crystal; space group; system; functional; cell volume per atom [Å³/atom]; lab value
η-Hf3N2; -; -; vdW-DF3-opt1; 13.6; -
triclinic HfZrTiTeS5; P1; -; BEEF-vdW; 25.0; -
cubic VPt3; Pm-3m; -; optB88-vdW; 15.1; volume 14.49 Å³/atom (diffraction)
monoclinic K2ThCu2S4; C2/m; under 4.5 GPa pressure; HISS; 21.4; -